Within r2SCAN+D3(BJ)-ATM, chalcopyrite CuGaS2 is found to have an atomic volume of 18.4 Å3/atom. When CuGaS2 (I-42d) is measured, the volume is 18.72 Å³/atom (diffraction).

intermetallic VPd2Cd (Cmmm) was studied in r2SCAN, where its atomic volume equals 15.4 Å3/atom.

Within LDA, ordered GaTe0.5Se0.5 (R3m) ((0001) biaxial strain, ε = +1.5%) is found to have an atomic volume of 26.5 Å3/atom.

SbAs3O2S4 (Cm) was studied in rVV10, where its atomic volume equals 20.4 Å3/atom.